- SnPt2S3Se3 (P3m1): rev-vdW-DF2 unit cell dimension a 3.700 Å, c lattice constant 16.00 Å, calculated density 7.371 g/cm³, mean nearest-neighbour (NN) spacing 2.533 Å
- AgCuMn2Sb2 (P-4m2), +1.5% isotropic strain within the (001) plane: PBEsol unit cell dimension a 4.006 Å, c lattice constant 6.680 Å, calculated density 8.129 g/cm³, mean nearest-neighbour (NN) spacing 2.708 Å, minimum distance from Ag to its nearest neighbors 2.803 Å, longest Ag–neighbour distance in the first coordination sphere 2.872 Å
- Zr6NiZn (Pm-3), -0.8% uniaxial strain along [111]: PBEsol unit cell dimension a 5.373 Å, calculated density 7.188 g/cm³, mean nearest-neighbour (NN) spacing 2.732 Å, minimum distance from Zn to its nearest neighbors 3.002 Å, longest Zn–neighbour distance in the first coordination sphere 3.023 Å, avg. transverse strain εT 0.399 %
- SnSSe (Imma): PBE unit cell dimension a 7.533 Å, lattice constant b 7.787 Å, c lattice constant 10.75 Å, calculated density 4.841 g/cm³, mean nearest-neighbour (NN) spacing 2.656 Å
- ScTaO4 (Cmc2_1), at 6 GPa: PBEsol unit cell dimension a 3.710 Å, lattice constant b 15.13 Å, c lattice constant 5.117 Å, calculated density 6.704 g/cm³, mean nearest-neighbour (NN) spacing 1.939 Å
- Mg3ZnO4 (R-3m): PBE unit cell dimension a 3.022 Å, c lattice constant 29.55 Å, calculated density 4.313 g/cm³, mean nearest-neighbour (NN) spacing 2.127 Å, minimum distance from O to its nearest neighbors 2.114 Å, longest O–neighbour distance in the first coordination sphere 2.166 Å
- ZrTaC2 (P4/mmm): PBEsol unit cell dimension a 3.221 Å, c lattice constant 4.529 Å, calculated density 10.47 g/cm³, mean nearest-neighbour (NN) spacing 2.265 Å, minimum distance from C to its nearest neighbors 2.265 Å, longest C–neighbour distance in the first coordination sphere 2.277 Å
- WZrS2Te2 (Pm), uniaxial [010] strain of +2.4%: PBE+D3(BJ) unit cell dimension a 6.134 Å, lattice constant b 3.484 Å, c lattice constant 13.41 Å, calculated density 6.939 g/cm³, mean nearest-neighbour (NN) spacing 2.587 Å, minimum distance from Zr to its nearest neighbors 2.479 Å
- In4GaSb5 (Imm2), +1.2% uniaxial strain along [001]: r2SCAN unit cell dimension a 4.559 Å, lattice constant b 22.81 Å, c lattice constant 6.546 Å, calculated density 5.551 g/cm³, mean nearest-neighbour (NN) spacing 2.772 Å, minimum distance from Ga to its nearest neighbors 2.671 Å
- FeZn13 (C2/m), +1.5% biaxial strain in the (001) plane: r2SCAN unit cell dimension a 10.77 Å, lattice constant b 7.566 Å, c lattice constant 4.951 Å, calculated density 7.597 g/cm³, mean nearest-neighbour (NN) spacing 2.531 Å, minimum distance from Fe to its nearest neighbors 2.476 Å; vs experimental value: FeZn13 (C2/m): a = 10.862, b = 7.608, c = 5.061 Å (X-ray diffraction, on the paper's own axes); unstrained FeZn13 (monoclinic, C2/m): density = 7.18 g/cm³
- Ba2ZrTiO6 (P4/mmm), uniaxial [110] strain of +1%: LDA unit cell dimension a 4.079 Å, c lattice constant 8.044 Å, calculated density 6.327 g/cm³, mean nearest-neighbour (NN) spacing 2.155 Å, minimum distance from Zr to its nearest neighbors 2.039 Å, longest Zr–neighbour distance in the first coordination sphere 2.106 Å
- Sb2IrCoO6 (P4mm): rev-vdW-DF2 unit cell dimension a 3.877 Å, c lattice constant 8.003 Å, calculated density 8.153 g/cm³, mean nearest-neighbour (NN) spacing 2.031 Å
- MoReS6 (P4/m): PBEsol unit cell dimension a 5.953 Å, c lattice constant 4.565 Å, calculated density 4.871 g/cm³, mean nearest-neighbour (NN) spacing 2.198 Å, minimum distance from Mo to its nearest neighbors 2.283 Å, longest Mo–neighbour distance in the first coordination sphere 2.351 Å
- calcite-type MnCO3: r2SCAN unit cell dimension a 4.775 Å, c lattice constant 15.51 Å, calculated density 3.739 g/cm³, mean nearest-neighbour (NN) spacing 1.470 Å, minimum distance from C to its nearest neighbors 1.292 Å, longest C–neighbour distance in the first coordination sphere 1.292 Å; vs experimental value: a = 4.769, c = 15.654 Å (rhodochrosite, natural crystal, about 91 mol% MnCO3 with Fe, Mg, Ca), density = 3.7 g/cm³ (rhodochrosite, at STP)
- K2NiO2 (I4/mmm): PBEsol unit cell dimension a 3.918 Å, c lattice constant 12.63 Å, calculated density 2.892 g/cm³, mean nearest-neighbour (NN) spacing 2.093 Å, minimum distance from K to its nearest neighbors 2.706 Å, longest K–neighbour distance in the first coordination sphere 2.781 Å; vs experimental value: a = 3.953, c = 12.838 Å (diffraction)
- orthorhombic La2TiO5, +2% isotropic strain within the (010) plane: r2SCAN unit cell dimension a 11.25 Å, lattice constant b 3.861 Å, c lattice constant 11.66 Å, calculated density 5.319 g/cm³, mean nearest-neighbour (NN) spacing 2.086 Å, minimum distance from Ti to its nearest neighbors 1.792 Å; vs experimental value: La2TiO5 (Pnma): a = 10.97, b = 3.93, c = 11.37 Å (diffraction, on the paper's own axes); unstrained La2TiO5 (Pnma): density = 5500 kg/m³, or 5.5 g/cm³
- Ta2NbN3 (P-6m2): PBE unit cell dimension a 2.952 Å, c lattice constant 8.676 Å, calculated density 12.60 g/cm³, mean nearest-neighbour (NN) spacing 2.233 Å
- hcp Co (P6_3/mmc): PBE unit cell dimension a 2.488 Å, c lattice constant 4.024 Å, calculated density 9.072 g/cm³, mean nearest-neighbour (NN) spacing 2.472 Å, minimum distance from Co to its nearest neighbors 2.472 Å, longest Co–neighbour distance in the first coordination sphere 2.488 Å; vs experimental value: a = 2.51, c = 4.1 Å (α, hcp), density = 8.85 g/cm³ (α, hexagonal, 293 K)
- In2O3 (R-3c), at 15 GPa: PBEsol unit cell dimension a 5.410 Å, c lattice constant 13.85 Å, calculated density 7.877 g/cm³, mean nearest-neighbour (NN) spacing 2.071 Å; vs experimental value: In2O3 (rhombohedral, R-3c) at ambient pressure: density = 7.31 g/cm³ (calculated from the unit cell); In2O3 (α, corundum, R-3c) at ambient pressure: a = 5.487, c = 14.51 Å
- NaLi3H8N4 (C2), at 1.5 GPa: PBEsol unit cell dimension a 7.321 Å, lattice constant b 10.15 Å, c lattice constant 4.761 Å, calculated density 1.360 g/cm³, mean nearest-neighbour (NN) spacing 1.305 Å, minimum distance from N to its nearest neighbors 1.030 Å
- MnZnTe2 (P-4m2), +1.5% isotropic strain within the (001) plane: PBEsol unit cell dimension a 4.349 Å, c lattice constant 6.075 Å, calculated density 5.427 g/cm³, mean nearest-neighbour (NN) spacing 2.649 Å, minimum distance from Te to its nearest neighbors 2.645 Å, longest Te–neighbour distance in the first coordination sphere 2.660 Å
- phenacite-type Ge3N4: PBEsol unit cell dimension a 8.057 Å, c lattice constant 3.085 Å, calculated density 5.246 g/cm³, mean nearest-neighbour (NN) spacing 1.837 Å, minimum distance from N to its nearest neighbors 1.835 Å, longest N–neighbour distance in the first coordination sphere 1.850 Å; vs experimental value: a = 8.028, c = 3.077 Å (β); Ge3N4 (phase not stated): density = 5.2 g/cm³
- W3MoSi8 (Cmmm), -0.5% isotropic strain within the (100) plane: r2SCAN unit cell dimension a 4.547 Å, lattice constant b 7.769 Å, c lattice constant 9.040 Å, calculated density 9.069 g/cm³, mean nearest-neighbour (NN) spacing 2.577 Å, minimum distance from W to its nearest neighbors 2.595 Å
- B2 NiAl (Pm-3m), at 5 GPa: r2SCAN unit cell dimension a 2.836 Å, calculated density 6.235 g/cm³, mean nearest-neighbour (NN) spacing 2.456 Å, minimum distance from Ni to its nearest neighbors 2.456 Å, longest Ni–neighbour distance in the first coordination sphere 2.456 Å, relative volume change -2.633 %; vs experimental value: NiAl (B2, Pm-3m) at ambient pressure: a = 2.887 Å; NiAl (Pm-3m) at ambient pressure: density = 5.86 g/cm³